formula	space group	system	method	bulk resistivity at room temperature [micro-ohm cm]	experimental value
ScZrRuCu	P4mm	-	PBEsol	27	-
hexagonal CdV$_{4}$GaC$_{2}$	P$\bar{6}$m2	-	r2SCAN	44	-
tetragonal TaTiRu$_{3}$Co$_{3}$	P4mm	-	PBEsol	34	-
FeB-type TiSi	-	-	PBEsol	20	resistivity 60 μΩ cm (300 K)
face-centered cubic Pd	-	-	r2SCAN	10	resistivity 10.8 μΩ cm (bulk value)
orthorhombic NbRuIrCu	Pmmm	-	PBEsol	23	-
tetragonal WNi$_{3}$Ga$_{2}$	P4/mmm	-	r2SCAN	15	-
rhombohedral MgB	R$\bar{3}$m	-	PBEsol	6	-
Mg3Au2In	P4/mmm	-	PBEsol	8	-
MgY4Zn2Al	R-3m	-	r2SCAN	48	-
Cu	Fm-3m	+2% uniaxial strain along [110]	r2SCAN	2	unstrained Cu (Fm-3m): resistivity 1.72 μΩ cm (bulk)
tetragonal CoAl$_{4}$	I4/mmm	sheared by +1.12% between the [110] and [001] axes	PBEsol	8	-